Simulation summary

## DyTi2In3Ga [Fmm2]
GGA-PBEsol results
formation energy: -0.4 eV/atom

## Ag2SrS2 [#164]
LDA results
electron effective mass m*: 0.12 m0

## trirutile Ta2ZnO6, C_O center (site 1 of 2), 8.33% C doping
r²SCAN results
calculated largest energy gap near the Fermi level: 0.882 eV
calculated electronic gap between occupied and empty levels: 0.882 eV
experiment: undoped Ta2ZnO6 (Pbcn): band gap = 4.36 eV

## CaMnRuSi2 [I-4m2], Ge substituting for Si, 1 in 10
r²SCAN results
lattice constant a: 4.010 angstrom
unit-cell edge length c: 10.47 angstrom
mean dopant–neighbour distance over the 5 closest atoms: 2.491 angstrom
relative change in volume per atom: 0.671 %

## K5AgO2Cl2 [Cmmm], neutral K vacancy (14-fold site), 30-atom cell
mBEEF results
net magnetic moment of the simulation cell (spin only): 1 μB
largest on-site spin moment: 0.188 μB

## Y2Ru2O7 [Fd-3m]
GGA-PBEsol results
lattice constant a: 10.07 angstrom
experiment: a = 10.143 Å (X-ray powder diffraction)

## (110) FeTaZr2 surface [#99], thickness t = 8.8 Å
LDA results
remark: doubtful: it includes the strain energy of another functional's geometry
E_surf: 2.2 J m⁻²

## VMoS3Se [#25], S_Se^0 center, 24 atoms per supercell
HSE06+D3(BJ) results
remark: doubtful: the cells may be in different spin or electronic states, so their differences needn't come from the stated change
density of states within about 0.4 eV of the Fermi energy: 0.293 states/eV per atom

## Fe5As [Cmmm], (010) surface, 5.9 Å film
r2SCAN+SOC results
workfunction: 5.0 eV

## ordered NiTe0.5Se1.5 [#166]
LDA results
density of states within about 0.4 eV of the Fermi energy: 0.574 states/eV per atom

## Hf3ZrFe4 [P4/mmm], (110) surface, 8.8 Å film
GGA-PBEsol results
calculated energy band gap: 0.0 eV

## Ti4Pt4Ge3Si [Cm], neutral Ti vacancy (site 1 of 4), 36-atom cell, from the pure elements
r²SCAN results
E_f: 4.6 eV

## TlRb2Br3 [#71]
MACE-MPA-0 (machine-learned potential) results
remark: without LO-TO splitting
highest optical phonon frequency at Γ: 88 cm^-1

## (10-10) Ru3Sc3Ge2Si surface [#189], thickness t = 12.0 Å
HSE results
workfunction: 4.1 eV

## TaSn2S3Te2Se [Cm]
r2SCAN+D3(BJ) results
mean atomic volume: 26 A^3/atom

## SrCsTeF [#129]
SCAN0 results
calculated energy band gap: 2.5 eV